Computed values

Within PET-OMat-S (machine-learned potential), Ba3ZrSn2O9 (P4/mmm, tetragonal) is found to have a volume of 14.9 Å³ per atom.
K2As2SnS6 (P-3, trigonal) (+0.75% [11-20] uniaxial strain) was studied in PET-OMat-S (machine-learned potential), where its volume equals 26.9 Å³ per atom. When unstrained K2As2SnS6 (P-3) is measured, the volume is 25.59 Å³/atom (293 K, diffraction).